Computed values

Pb4SeTe2S (Cmmm, No. 65)
functional: GGA-PBEsol
volume: 30.3 Å3/atom

Cd3AlGa2Bi3Te3 (Cm, No. 8)
functional: HSE
volume: 33.6 Å3/atom

Heusler NbCo2Al (Fm-3m)
functional: PET-OMat-S (machine-learned potential)
volume: 13.3 Å3/atom

HgS (Cm, No. 8)
functional: MACE-MPA-0+D3(BJ) (machine-learned potential)
volume: 26.1 Å3/atom
expt.: HgS (F-43m): volume 25.05 Å³/atom (diffraction)

Sc4AgZn2Al (R-3m, No. 166)
functional: GGA-PBEsol
volume: 18.6 Å3/atom

Ca6HfSe8 (Fm-3m, No. 225)
functional: r²SCAN
volume: 27.3 Å3/atom

La3PAs2 (Immm, No. 71)
functional: SevenNet-l3i5 (machine-learned potential)
volume: 29.0 Å3/atom

RbTiSe2 (C2/c, No. 15)
functional: HSE
volume: 33.7 Å3/atom

LaPtRhGe2 (P4/nmm, No. 129)
functional: GGA-PBEsol
volume: 18.6 Å3/atom

Ag3Cu4 (Cm)
functional: r²SCAN
volume: 14.0 Å3/atom

Ti2Ni3Cu (P-3m1)
functional: r²SCAN
volume: 12.4 Å3/atom

Ca3MgC6 (Pm, No. 6)
functional: HSE
volume: 15.8 Å3/atom

MgSc2Ir (P4/mmm, No. 123)
functional: r2SCAN+SOC
volume: 20.5 Å3/atom

BaAu2P4 (Fddd)
functional: MACE-MPA-0 (machine-learned potential)
volume: 23.6 Å3/atom
expt.: volume 22.54 Å³/atom (293 K, diffraction)

NbW4S8Se2 (Cm, No. 8)
functional: rVV10
volume: 19.3 Å3/atom

MnNi2Al3 (P4/mmm, No. 123)
functional: MACE-MPA-0 (machine-learned potential)
volume: 12.4 Å3/atom